DFT results

[PBE] CrZrHfN3 (I4mm): formation energy from the elements = -1.26 eV per atom
[PBEsol] (11-20)-oriented CrCuS2 surface (R3m), 6.9 Å thick (remark: doubtful: differences from other cells or methods may come from unequal k-meshes, smearings or other settings): maximum spin magnetic moment on a single atom = 2.598 Bohr magnetons
[GFN1-xTB (tight binding)] GeC7 (P-43m), Li_{i}^{0}, 64 atoms per supercell: theoretical widest DOS gap near the Fermi level EF = 4.251 eV, theoretical gap between the highest occupied and lowest unoccupied levels = 0.000 eV
[r²SCAN+rVV10] α-SrSi2: formation energy from the elements = -0.45 eV per atom [measured: SrSi2 (I41/amd): formation enthalpy -120.9 kJ/mol (298 K, Knudsen effusion mass spectrometry and weight loss)]
[r²SCAN+rVV10] ordered In0.5Ga0.5Se (P-3m1), freestanding sheet, 1-layer: theoretical minimum direct band gap = 2.098 eV
[PBEsol] (11-20)-oriented HgCdSeTe surface (R3m), 8.9 Å thick: γ_surf = 0.20 J/m²
[LAK] BiSbSTe2, P_{Te} (next to 2 Bi and 1 Sb) in a sheet, 12.5% P doping: total spin magnetic moment of the cell = 1 Bohr magnetons, maximum spin magnetic moment on a single atom = 0.095 Bohr magnetons
[vdW-DF-cx] (001)-oriented B1 PbTe surface, 12.9 Å thick: conduction band minimum below the vacuum level = 3.62 eV [measured: PbTe (cubic, Fm-3m): electron affinity 4.6 eV (298 K)]
[RPBE] W2C (Pbcn), (010) surface, 6.0 Å film: electronic density of states near the Fermi level (within about 0.2 eV) = 0.633 states/eV per atom
[PBE+D3(BJ)] TiHfSe2Te2 (P2/m): average interlayer distance d = 6.292 Å
[LDA] (110)-oriented FeCo2Si surface (Fm-3m), 4.0 Å thick (remark: doubtful: it includes the strain energy of another functional's geometry): γ_surf = 2.88 J/m²
[PBE+D3(BJ)] (11-20)-oriented GaAlCu2O4 surface (P-3m1), 4.4 Å thick: conduction band minimum below the vacuum level = 3.91 eV
[PET-OMAD-S (machine-learned potential)] Ga4SnSe7 (Pc), Sn_{Se}^{0} (site 6 of 7), 24-atom simulation cell, with respect to the elemental phases: formation energy = 1.86 eV
[SevenNet-0 (machine-learned potential)] (11-20)-oriented FeCo surface (P-6m2), 7.4 Å thick: γ_surf = 2.66 J/m²
[revPBE] (100)-oriented MnLaSi surface (P4/nmm), 10.0 Å thick: work function = 2.68 eV [measured: MnLaSi (P4/nmm): work function 3.2 eV]
[PBEsol] Al6WNb (P4/mmm), V_{Nb}^{0}, 32-atom simulation cell, with respect to the elemental phases: formation energy = 2.35 eV